| crystal | measured | theory | mean atomic volume [A^3/atom] |
|---|---|---|---|
| antifluorite rubidium sulfide | volume 37.31 Å³/atom (diffraction) | r2SCAN | 39.1 |